With r2SCAN meta-GGA, we obtain for a neutral Sc vacancy (site 1 of 4) in YSc4InN6 in P3m1 (36-atom cell) (remark: doubtful: the moment doesn't fit the electron count, so bands are partly filled on this k-mesh) a calculated widest gap near the Fermi level of 0.862 eV and a calculated gap between filled and empty levels of 0.000 eV.
Experimentally, undoped MnO2 (P42/mnm) has a band gap of 0.26 eV (powder). With HSE06 hybrid DFT, we obtain for neutral Va$_{O}$ in spinel MnO$_2$ (24-atom host supercell) (remark: not the ground state; doubtful) a calculated widest gap near the Fermi level of 1.009 eV.
With evGW@r2SCAN, we obtain for neutral Va$_{O}$ (site 2 of 3) in ZrTi$_2$O$_6$ in C2, #5 (36-atom host supercell) (remark: doubtful) a calculated widest gap near the Fermi level of 4.476 eV.
With HSE06 hybrid DFT, we obtain for Bi$_2$MnNiO$_6$ in P2$_1$/c, #14 a calculated widest gap near the Fermi level of 1.958 eV, a calculated gap between filled and empty levels of 1.958 eV and a largest spin moment on one atom of 2.858 μB.
Calculations on Zn$_{Na}$ (site 2 of 2) in ordered Na$_{0.75}$Li$_{0.25}$I in Cmmm, #65 (1 in every 12 substituted) with r2SCANh yield a calculated widest gap near the Fermi level of 2.199 eV, a calculated gap between filled and empty levels of 1.063 eV, a net spin moment of the cell of 1 μB and a largest spin moment on one atom of 0.535 μB.
As measured, TeO2 (P41212) has an optical gap of 3.69 eV (from a Tauc plot for an indirect gap, at room temperature, by diffuse reflectance, on a powder). With HSEsol, we obtain for substitutional vanadium on the Te site in gamma-TeO$_2$ (1 in every 8 substituted) (remark: doubtful) a calculated widest gap near the Fermi level of 2.861 eV.
In experiments on Sc2MnS4 (cubic spinel, Fd-3m), the ordered moment is 5.27 μB (single crystal, for Mn, 1.38 K, single-crystal neutron diffraction refinement). Calculations on Sc$_2$MnS$_4$ in C2/m, #12 with HSE06 hybrid DFT yield a calculated widest gap near the Fermi level of 2.207 eV, a calculated gap between filled and empty levels of 2.207 eV and a largest spin moment on one atom of 4.539 μB.
As measured, undoped Cu2ZnGeS4 (stannite, I-42m) has a band gap of 2.25 eV (300 K, direct). With HSE06 hybrid DFT, we obtain for Ru substituting for Cu in stannite Cu2ZnGeS4 in I-42m (1 in 8) a calculated widest gap near the Fermi level of 1.092 eV, a calculated gap between filled and empty levels of 1.092 eV, a net spin moment of the cell of 3 μB and a largest spin moment on one atom of 1.892 μB.
With HSE06 hybrid DFT, we obtain for Cs3MoO3F3 in R3 a calculated widest gap near the Fermi level of 5.695 eV and a calculated gap between filled and empty levels of 5.695 eV.
Calculations on Be$_{Li}$ in RbLiCdS$_2$ in I-4m2, #119 (1 in every 5 substituted) with HSE06 hybrid DFT yield a calculated widest gap near the Fermi level of 2.905 eV and a calculated gap between filled and empty levels of 0.000 eV.
Calculations on a neutral In-on-Al antisite in InGa2AlP4 in P1 (48-atom cell) with DD-r2SCANH yield a calculated widest gap near the Fermi level of 2.168 eV and a calculated gap between filled and empty levels of 2.168 eV.
With HSE06+D3(BJ), we obtain for V$_8$O$_{19}$N in P1, #1 a calculated widest gap near the Fermi level of 2.375 eV, a calculated gap between filled and empty levels of 2.375 eV and a largest spin moment on one atom of 0.647 μB.
Calculations on neutral Va$_{Nb}$ in Ba$_3$MnNb$_2$O$_9$ in P-3m1, #164 (30-atom host supercell) with HSE06 hybrid DFT (remark: doubtful) yield a calculated widest gap near the Fermi level of 1.543 eV.
As measured, undoped MgSiO3 (enstatite, Pbca) has a band gap of 8.8 eV (300 K, normal-incidence specular reflectance). With DFT (PBEsol), we obtain for C$_{Si}$ in high-pressure clinoenstatite (MgSiO$_3$) in C2/c, #15 (8.33% C-doped) (remark: doubtful: the cell isn't fully relaxed) a calculated widest gap near the Fermi level of 4.633 eV and a calculated gap between filled and empty levels of 4.633 eV.
With r2SCANh, we obtain for Pb$_{Si}$ (site 4 of 4) in Sn$_3$Si$_4$Ge$_7$ in Imm2, #44 (1 in every 8 substituted) a calculated widest gap near the Fermi level of 0.587 eV and a calculated gap between filled and empty levels of 0.587 eV.
With r2SCAN+D3(BJ)-ATM, we obtain for neutral Va$_{O}$ (site 2 of 8) in Mg$_3$Ga$_2$SnO$_8$ in Cm, #8 (28-atom host supercell) a calculated widest gap near the Fermi level of 1.572 eV and a calculated gap between filled and empty levels of 1.572 eV.
Calculations on O$_{F}$ in HgGeF$_6$ in R-3, #148 (1 in every 24 substituted) with r2SCANh yield a calculated widest gap near the Fermi level of 3.052 eV, a calculated gap between filled and empty levels of 3.052 eV, a net spin moment of the cell of 1 μB and a largest spin moment on one atom of 0.859 μB.
In experiments on undoped MgTi2O5 (pseudobrookite, Cmcm), the band gap is 3.4 eV. With HISS, we obtain for C substituting for O (next to 2 Mg and 2 Ti) in karrooite (MgTi2O5) in Cmcm (1 in 30) a calculated widest gap near the Fermi level of 2.981 eV, a calculated gap between filled and empty levels of 2.981 eV, a net spin moment of the cell of 2 μB and a largest spin moment on one atom of 1.166 μB.
With r2SCANh, we obtain for Cs$_4$KCuO$_2$Se in P4/mmm, #123 a calculated widest gap near the Fermi level of 1.854 eV and a calculated gap between filled and empty levels of 1.854 eV.
With HSE06 hybrid DFT, we obtain for Cl$_{S}$ (site 4 of 7) in ordered Hg$_{0.125}$Zn$_{0.875}$S$_{0.875}$Te$_{0.125}$ in Pm, #6 (7.14% Cl-doped) a calculated widest gap near the Fermi level of 1.133 eV and a calculated gap between filled and empty levels of 0.000 eV.
Calculations on neutral Va$_{S}$ (site 1 of 2) in MgS in Pmmn, #59 (72-atom host supercell) with HSE06 hybrid DFT yield a calculated widest gap near the Fermi level of 3.001 eV and a calculated gap between filled and empty levels of 3.001 eV.
Calculations on CsAlCl$_4$ in Pnma, #62 with DFT-LDA yield a calculated widest gap near the Fermi level of 5.047 eV and a calculated gap between filled and empty levels of 5.047 eV.
Calculations on Bi$_{Ge}$ in ZnGeO$_3$ in Pnma, #62 (1 in every 8 substituted) with B1WC (remark: doubtful: the moment doesn't fit the electron count, so bands are partly filled on this k-mesh) yield a calculated widest gap near the Fermi level of 1.276 eV, a calculated gap between filled and empty levels of 0.000 eV, a net spin moment of the cell of 0.750 μB and a largest spin moment on one atom of 0.163 μB.
With HSE06 hybrid DFT, we obtain for S$_{O}$ (site 1 of 3) in CaSeO$_4$ in Cmce, #64 (1 in every 16 substituted) a calculated widest gap near the Fermi level of 4.415 eV and a calculated gap between filled and empty levels of 4.415 eV.
Measurements on undoped CuSiO3 (dehydrated dioptase, R-3) find a band gap of 3.52 eV (powder, 300 K, UV-VIS reflectance). Calculations on P$_{Si}$ in CuSiO$_3$ in Pmma, #51 (25% P-doped) with PBEsol+SOC (remark: not the ground state) yield a calculated widest gap near the Fermi level of 1.093 eV and a calculated gap between filled and empty levels of 0.000 eV.
In experiments on undoped AgAlO2 (R-3m), the optical gap is 3.6 eV (powder, diffuse reflectance). With ωB97X, we obtain for Ga$_{Al}$ in delafossite AgAlO$_2$ in R-3m, #166 (1 in every 7 substituted) a calculated widest gap near the Fermi level of 7.812 eV and a calculated gap between filled and empty levels of 7.812 eV.
When undoped CrPS4 (C2/m) is measured, the optical gap is 1.4 eV (optical absorption edge). With HSE06 hybrid DFT, we obtain for Sb$_{P}$ in CrPS$_4$ in C2/m, #12 (1 in every 6 substituted) a calculated widest gap near the Fermi level of 1.986 eV, a calculated gap between filled and empty levels of 1.986 eV, a net spin moment of the cell of 18 μB and a largest spin moment on one atom of 3.019 μB.
Calculations on ordered In$_{0.5}$Al$_{0.5}$P$_{0.75}$As$_{0.25}$ in Cmm2, #35 with B1WC yield a calculated widest gap near the Fermi level of 2.004 eV and a calculated gap between filled and empty levels of 2.004 eV.
With r2SCAN+D3(BJ)-ATM, we obtain for Ge$_{Ga}$ (site 1 of 3) in ordered In$_{0.375}$Ga$_{0.375}$Al$_{0.25}$P in Pm, #6 (1 in every 6 substituted) a calculated widest gap near the Fermi level of 0.627 eV and a calculated gap between filled and empty levels of 0.000 eV.
With DFT-LDA, we obtain for neutral P$_{As}$ (next to 1 Ga and 3 In) in ordered In$_{0.5}$Ga$_{0.5}$P$_{0.75}$As$_{0.25}$ in Pm, #6 (32-atom host supercell) a calculated widest gap near the Fermi level of 0.300 eV and a calculated gap between filled and empty levels of 0.300 eV.
With PBE0, we obtain for neutral Ar$_{i}$ in NbVI$_6$ in P-31m, #162 (24-atom host supercell) (remark: doubtful: the cells may be in different spin or electronic states, so their differences needn't come from the stated change) a calculated widest gap near the Fermi level of 1.695 eV, a calculated gap between filled and empty levels of 1.695 eV, a net spin moment of the cell of 10 μB and a largest spin moment on one atom of 2.487 μB.
Calculations on P substituting for Sb in Ga5AlAs5Sb in Cm (1 in 4) with GW (G0W0@r2SCAN) yield a calculated widest gap near the Fermi level of 1.519 eV and a calculated gap between filled and empty levels of 1.519 eV.